In₃Ag₇ (P3m1, #156)
functional: LDA (VWN)
density of states within about 0.2 eV of the Fermi level: 0.349 states/eV per atom

FeCu (P4/mmm)
functional: PBE
density of states within about 0.2 eV of the Fermi level: 0.643 states/eV per atom
spin polarisation near the Fermi level: -29.52 %
largest spin moment on one atom: 2.428 μB
expt.: Fe0.5Cu0.5 (alloy, Fm-3m): ordered moment = 2.35 μB (for Fe, low-temperature saturation magnetization)